crystal  space group  case  method  remark  result  measured
Fe<sub>2</sub>CoPtNi<sub>4</sub>  Pmm2, No. 25  +4.5% [010] uniaxial strain, lateral dimensions fixed  MACE-MPA-0 (machine-learned potential)  -  energy relative to the unstrained cell 20.95 meV/atom; uniaxial stress, positive in tension 12.05 GPa  -
Zr<sub>2</sub>Br<sub>3</sub>Cl<sub>5</sub>  P1, No. 1  -1% isotropic strain within the (001) plane  DFT-HSE06  -  theoretical band gap 4.22 eV  -
CoMn  R-3m, No. 166  applied [11-20]–[0001] shear of +1.2%  LDA (VWN)  -  density of states within about 0.2 eV of the Fermi level 1.670 states/eV per atom; mean Fermi velocity 3.224 10⁵ m/s  -
ZrRuSi  P-62m, No. 189  -2% isotropic strain within the (0001) plane  PET-OMAD-S (machine-learned potential)  -  energy relative to the unstrained cell 9.126 meV/atom; mean in-plane stress, positive in tension -5.325 GPa  -
cesium silver bismuth chloride (Cs₂AgBiCl₆)  Fm-3m, no. 225  at the lattice parameters of Cs₂AgInCl₆  DFT-r2SCAN  -  theoretical band gap 2.04 eV  unstrained Cs2AgBiCl6 (cubic double perovskite, Fm-3m): band gap 2.77 eV (powder, optical absorption)
Si3Ge3N8  R3  -  PET-OMat-S+D3(BJ) (machine-learned potential)  -  elastic constant C44 107.2 GPa; Poisson's ratio (Hill average) 0.271; Vickers hardness (empirical estimate) 18.33 GPa; longitudinal speed of sound in a polycrystal 9.075 km/s; transverse speed of sound in a polycrystal 5.089 km/s; elastic Debye temperature 770.5 K  -
GeSi<sub>3</sub>O<sub>8</sub>  P3, No. 143  -  HSE06@PBE  -  theoretical band gap 6.72 eV  -
cubic Laves phase ZrV<sub>2</sub>  -  -2.4% isotropic strain within the (001) plane  DFT-PBEsol  without LO-TO splitting  top optical phonon 270 cm⁻¹  -
K<sub>4</sub>AgAuSbAs  Cm, No. 8  -0.75% isotropic strain within the (001) plane  B3PW91  -  theoretical smallest direct gap 2.116 eV  -
B2 CdAg  -  -  DFT-r2SCAN  -  elastic constant C44 53.55 GPa; Poisson's ratio (Hill average) 0.392  -
zinc-blende CdO  -  -0.75% isotropic strain within the (001) plane  PET-OMat-S (machine-learned potential)  -  energy relative to the unstrained cell 0.292 meV/atom; mean in-plane stress, positive in tension -0.384 GPa  -
Al₃Cu₃MoW  Pmm2, no. 25  +1.6% [100] uniaxial strain, lateral dimensions fixed  DFT-PBE  -  mean distance to the nearest neighbour 2.638 Å; shortest distance from Al to its first shell of neighbours 2.638 Å; longest distance from Al to its first shell of neighbours 2.867 Å  -
BiSbGa<sub>2</sub>Te<sub>6</sub>  -  2D sheet, biaxially strained in plane by +1.5%  DFT-PBE  doubtful  electron affinity 4.60 eV  -
Pt2Mo-type VNi<sub>2</sub>  Immm, No. 71  +1% uniaxial deformation along [100]  PET-OMAD-S (machine-learned potential)  -  energy relative to the unstrained cell 0.739 meV/atom; uniaxial stress, positive in tension 2.035 GPa  -
Co7Ni  Pmm2  -  MEAM (force field)  -  bulk modulus 202 GPa  -
HfZrSe<sub>4</sub>  P-3m1, No. 164  +2.25% isotropic strain within the (0001) plane  PBE+D3(BJ)  -  volume 25.2 Å³ per atom  -
Zn<sub>2</sub>STe  R3m, No. 160  -  DFT-PBE  -  volume 24.6 Å³ per atom  -
InGaPSb  P3m1, No. 156  +1% biaxial (0001) strain at constant perpendicular cell length  r2SCAN+D3(BJ)  -  theoretical band gap 0.30 eV  -
CsTiICl<sub>2</sub>  P4/mmm, No. 123  -0.75% uniaxial deformation along [100]  PET-OMat-S (machine-learned potential)  -  energy relative to the unstrained cell 0.099 meV/atom; uniaxial stress, positive in tension -0.151 GPa  -
Al4Te2SeS  P3m1  -  PBE+D3(BJ)  -  theoretical band gap 0.90 eV  -
δ′-NbN  P63/mmc  -  DFT-r2SCAN  -  density of states within about 0.2 eV of the Fermi level 0.177 states/eV per atom; mean Fermi velocity 4.522 10⁵ m/s  -
C15 ThRu<sub>2</sub>  -  +2% isotropic strain within the (001) plane  CHGNet 0.3.0 (machine-learned potential)  -  lowest optical phonon at the zone centre (negative if imaginary) -80.05 cm⁻¹  -
MgZnS<sub>2</sub>  R-3m, No. 166  -  vdW-DF-C09  -  theoretical smallest direct gap 1.550 eV  -
TaNb<sub>2</sub>W<sub>4</sub>Al  P4/mmm, No. 123  +1.2% isotropic strain within the (110) plane  DFT (LDA)  -  density of states within about 0.2 eV of the Fermi level 0.914 states/eV per atom  -